| Compound | Space group | System | Functional | Remark | Volume [Å³/atom] | experiment |
|---|---|---|---|---|---|---|
| tetragonal Ag2ZnI4 | I-4, No. 82 | - | PBEsol | - | 33.8 | - |
| rutile MoO2 | - | - | PBEsol | - | 11.2 | volume 11.02 Å³/atom (diffraction) |
| tetragonal Y2CuZn | P4/mmm, No. 123 | - | optB86b-vdW | - | 21.3 | - |
| InAlB2P4 | Pmm2 | at 7.5 GPa | HSE06 | - | 15.7 | - |
| monoclinic V4InGa | C2/m, No. 12 | - | HSE06 | - | 14.7 | - |
| YScCd | I4mm | - | OFR2 | - | 25.1 | - |
| RbVI6 | C2/m | - | TM | - | 40.6 | - |
| tetragonal CaPtSiGe2 | I4mm, No. 107 | ε_biax = +1.2% in the (110) plane | HSE06 | - | 19.2 | - |
| trigonal HfNb2C3 | P-3m1, No. 164 | - | PBEsol | - | 13.4 | - |
| orthorhombic ScZr4Mg | Cmmm, No. 65 | - | r²SCAN+rVV10 | - | 23.1 | - |
| In3AlN2SbP | Cm | - | r2SCAN | - | 20.7 | - |
| Rb2NaGaI4 | P2/m | - | mBEEF | - | 43.6 | - |
| O1-NiO2 | P-3m1 | - | MACE-MPA-0+D3(BJ) (machine-learned potential) | doubtful: it relaxed to a cell whose proportions differ from the given one's by over 8% | 11.1 | - |
| tetragonal HgPbSe2 | P-4m2, No. 115 | - | r2SCAN | - | 34.5 | - |
| MgZnInSn | P3m1 | - | PET-MAD-S 1.6 (machine-learned potential) | - | 23.8 | - |
| triclinic AgTeO | P1, No. 1 | ε_biax = -1% in the (001) plane | r2SCAN | - | 20.3 | - |